Task: estimate the r²SCAN result for hexagonal molybdenum disulfide (space group P6₃/mmc).
Answer: optical dielectric constant calculated with r2SCAN 12.34
In the lab, MoS2 (P63/mmc) shows an electronic permittivity of 15.2 (single crystal, in the basal plane, oscillator fit to polarized infrared reflectance).

Task: estimate the r²SCAN result for NdHfSbO6 (space group P312).
Answer: optical dielectric constant calculated with r2SCAN 3.82

Task: estimate the r²SCAN result for orthorhombic InS (space group Pnnm).
Answer: optical dielectric constant calculated with r2SCAN 8.48

Q: What does r²SCAN give for monoclinic Nb₄Li₂O₁₁ (space group C2/c)?
A: The optical dielectric constant calculated with r2SCAN is 5.44.

Q: What does r²SCAN give for orthorhombic Zn₂CdTe₃ (space group Imm2)?
A: The optical dielectric constant calculated with r2SCAN is 7.78.

Q: What does r²SCAN give for trigonal Bi₂Ca₂Se₅ (space group P-3m1)?
A: The optical dielectric constant calculated with r2SCAN is 9.74.

Q: What does r²SCAN give for calcite-type indium borate?
A: The optical dielectric constant calculated with r2SCAN is 3.42.

Task: estimate the r²SCAN result for Lu6Ge4O17 (space group P2/c).
Answer: optical dielectric constant calculated with r2SCAN 3.44

Q: What does r²SCAN give for tetragonal cadmium telluromolybdate (space group P-42₁m)?
A: The optical dielectric constant calculated with r2SCAN is 4.46.

Task: estimate the r²SCAN result for BiGa2S4 (space group P4/nnc).
Answer: optical dielectric constant calculated with r2SCAN 6.59

Q: What does r²SCAN give for In3AlO6 (space group R-3)?
A: The optical dielectric constant calculated with r2SCAN is 3.97.

Q: What does r²SCAN give for monoclinic Sn₃Ba₂O₈ (space group C2/m)?
A: The optical dielectric constant calculated with r2SCAN is 3.53.

Task: estimate the r²SCAN result for orthorhombic germanium monoxide (space group P2₁2₁2₁).
Answer: optical dielectric constant calculated with r2SCAN 6.38

Task: estimate the r²SCAN result for tetragonal Cd₂Hg₂MgTe₅ (space group I-4m2).
Answer: optical dielectric constant calculated with r2SCAN 8.93

Task: estimate the r²SCAN result for Mg2P2Se6 (space group R-3).
Answer: optical dielectric constant calculated with r2SCAN 6.39

Q: What does r²SCAN give for trigonal Zn₃La₃Ge₂SbO₁₄ (space group P321)?
A: The optical dielectric constant calculated with r2SCAN is 3.73.

Task: estimate the r²SCAN result for wurtzite cadmium sulfide.
Answer: optical dielectric constant calculated with r2SCAN 5.40
When CdS (P63mc) is measured, the electronic permittivity is 5.4 (wurtzite).

Task: estimate the r²SCAN result for hexagonal ZnKAs (space group P6₃/mmc).
Answer: optical dielectric constant calculated with r2SCAN 8.37

Task: estimate the r²SCAN result for BaIn2F8 (space group C2/m).
Answer: optical dielectric constant calculated with r2SCAN 2.60

Task: estimate the r²SCAN result for Ca2MgO3 (space group P-3m1).
Answer: optical dielectric constant calculated with r2SCAN 3.45

Task: estimate the r²SCAN result for Mg2ZnO3 (space group P-3m1).
Answer: optical dielectric constant calculated with r2SCAN 3.45

Task: estimate the r²SCAN result for CuC2N3 (space group Cmcm).
Answer: optical dielectric constant calculated with r2SCAN 4.40

Q: What does r²SCAN give for trigonal Zn₄CdTe₅ (space group P3m1)?
A: The optical dielectric constant calculated with r2SCAN is 7.63.

Task: estimate the r²SCAN result for triclinic calcium pyrovanadate (space group P-1).
Answer: optical dielectric constant calculated with r2SCAN 3.78

Q: What does r²SCAN give for yavapaiite-type BaGeP₂O₈?
A: The optical dielectric constant calculated with r2SCAN is 2.85.

Task: estimate the r²SCAN result for tetragonal magnesium indium telluride (space group I-4).
Answer: optical dielectric constant calculated with r2SCAN 7.54

Task: estimate the r²SCAN result for monoclinic MgTeO₄ (space group P2₁/c).
Answer: optical dielectric constant calculated with r2SCAN 3.68

Q: What does r²SCAN give for tetragonal PdLa₂BaO₅ (space group P4/mbm)?
A: The optical dielectric constant calculated with r2SCAN is 5.24.

Q: What does r²SCAN give for orthorhombic Au₂O₇Se₂ (space group Pba2)?
A: The optical dielectric constant calculated with r2SCAN is 5.09.

Q: What does r²SCAN give for rhombohedral MgAgF₃ (space group R-3c)?
A: The optical dielectric constant calculated with r2SCAN is 2.59.

Task: estimate the r²SCAN result for orthorhombic potassium metatitanate (space group Pnma).
Answer: optical dielectric constant calculated with r2SCAN 2.86

Q: What does r²SCAN give for monoclinic Sr₂SiS₄ (space group P2₁/m)?
A: The optical dielectric constant calculated with r2SCAN is 4.37.